DFT results

With SevenNet-0 (machine-learned potential), we obtain for Ti₂GeN (space group R3̄m, #166) an incompressibility of 159 GPa. With PET-OMat-S (machine-learned potential), we obtain for Ga₆PAs₃Sb₂ (space group P4̄m2, #115) a mean atomic volume of 25 Å3/atom. With HSE, we obtain for Li₂SnGeSe₃S (space group Cm, #8) (remark: doubtful: the cell and its end members may not have kept one structure) a mixing energy relative to Li₂SnGeS₄ and Li₂SnGeSe₄ in the Cm structure of -0.508 meV per atom. With DFT-LDA, we obtain for SnGePAs (space group R3m, #160) (on the lattice of ZnGePAs) a N(E) within ~0.2 eV of EF of 0.611 states/eV per atom and an average Fermi velocity of 6.935 10⁵ m/s. Calculations on Bi₂O₂Se (bismuth oxyselenide) (space group I4/mmm, #139) (+0.5% uniaxial strain along [001]) with r²SCAN yield a lowest zone-centre optic mode frequency (negative when imaginary) of 14.73 cm-1. With PET-OMAD-S (machine-learned potential), we obtain for Mg2SnS3 (space group P-3m1) a Hill shear modulus of 41.27 GPa, an aggregate Young's modulus Y (VRH) of 103.4 GPa, a C11 of 116.5 GPa, a C12 of 41.14 GPa, a C13 of 46.35 GPa and a C33 of 126.2 GPa. Calculations on ScPt₂Ga₄ (space group R3̄m, #166) with r²SCAN+SOC yield a theoretical band gap of 0.0 eV. With HSE, we obtain for VNbC₂ (space group R3̄m, #166) a theoretical band gap of 0.0 eV. With r²SCAN, we obtain for Rb₃AuI₄ (space group Cmmm, #65) a ΔEf of -1.3 eV per atom. With HSE, we obtain for CaYCu₄ (space group F4̄3m, #216) a N(E) within ~0.2 eV of EF of 0.431 states/eV per atom. Calculations on Al2TeS4 (space group C2/m) with r²SCAN+D3(BJ) yield a mean atomic volume of 23 Å3/atom. Calculations on Ga₄As₂BiP (space group I4̄, #82) with vdW-DF2 yield a mean atomic volume of 28 Å3/atom. With GGA-PBEsol, we obtain for Cd₅HgSSe₅ (space group R3, #146) (remark: without LO-TO splitting) an ω_max(Γ) of 261 cm-1. With SevenNet-l3i5 (machine-learned potential), we obtain for NbMoRu (space group P4/nmm, #129) a lowest zone-centre optic mode frequency (negative when imaginary) of 86.52 cm-1. Calculations on PdAs2 (space group Pnnm) with GGA-PBEsol (remark: without LO-TO splitting) yield an ω_max(Γ) of 255 cm-1. With HSE, we obtain for Zr3TaC (space group Pm-3m) (on the lattice of Ti3TaC) a theoretical band gap of 0.0 eV. Calculations on AgNaSn2Cl6 (space group R3) with AM05 (remark: doubtful: it includes the strain energy of another functional's geometry) yield a ΔEf of -1.0 eV per atom. With GGA-PBEsol, we obtain for alpha-PbO2-type germanium(IV) oxide (space group Pbcn, #60) (-0.75% biaxial strain in the (001) plane) (remark: without LO-TO splitting) an ω_max(Γ) of 798 cm-1. Measurements on unstrained GeO2 (rutile, P42/mnm) find a highest zone-centre phonon of 870 cm⁻¹ (single crystal, B2g, Raman). With r²SCAN, we obtain for Ga₂S₂Te (space group I4₁md, #109) a mean atomic volume of 26 Å3/atom. With HSE, we obtain for BeCdHgZnS₄ (space group Pm, #6) (remark: without LO-TO splitting) an ω_max(Γ) of 509 cm-1. With HSE, we obtain for C11b HfPd₂ a mean atomic volume of 17 Å3/atom. Calculations on Y₃Co₂Ga (space group P4/mmm, #123) (-2.25% biaxial strain in the (001) plane) with LDA (VWN) yield a N(E) within ~0.2 eV of EF of 0.644 states/eV per atom, a near-EF spin polarization of 6.86 % and a maximum spin magnetic moment on a single atom of 0.588 Bohr magnetons. Calculations on CaCu₄Cd (space group F4̄3m, #216) (on the lattice of CaCu4In) with r²SCAN yield a N(E) within ~0.2 eV of EF of 0.554 states/eV per atom. With HISS, we obtain for Mo2Rh (space group Fd-3m) (remark: without LO-TO splitting) an ω_max(Γ) of 256 cm-1. With r²SCAN, we obtain for ScInSnAl (space group Pmmm, #47) a lowest zone-centre optic mode frequency (negative when imaginary) of 48.60 cm-1. With GGA-PBEsol, we obtain for BaZrAsPO₈ (space group Cm, #8) a lowest zone-centre optic mode frequency (negative when imaginary) of -26.02 cm-1, an average high-frequency dielectric constant of 3.234 and a n∞ (orientational average) of 1.798. With TM, we obtain for C₅Bi₄ (space group R3c, #161) a N(E) within ~0.4 eV of EF of 0.236 states/eV per atom. With r²SCAN, we obtain for Au₃Zn (space group P6₃/mmc, #194) a mean atomic volume of 17 Å3/atom. When Au3Zn (Cmce) is measured, the volume is 16.26 Å³/atom (diffraction). With LAK, we obtain for Hf₂Co (space group I4/mcm, #140) a ΔEf of -0.1 eV per atom. With HSE, we obtain for Al3GaS4Te2 (space group Cm) a mean atomic volume of 26 Å3/atom. With MACE-MPA-0 (machine-learned potential), we obtain for GaTaO₄ (gallium orthotantalate) (space group Cmmm, #65) a lowest zone-centre optic mode frequency (negative when imaginary) of 94.97 cm-1. With GGA-PBEsol, we obtain for KB₃S₅ (space group P1, #1) (+1.2% uniaxial strain along [010]) a mean atomic volume of 21 Å3/atom.